Computed values

We ran SevenNet-l3i5 (machine-learned potential) on S (P3121) and found that its volume is 31.6 Å³/atom. In the lab, S (Fddd) shows a volume of 25.52 Å³/atom (diffraction). When Bi2O2Te (I4/mmm) is calculated with CHGNet 0.3.0 (machine-learned potential), the volume is 21.0 Å³/atom.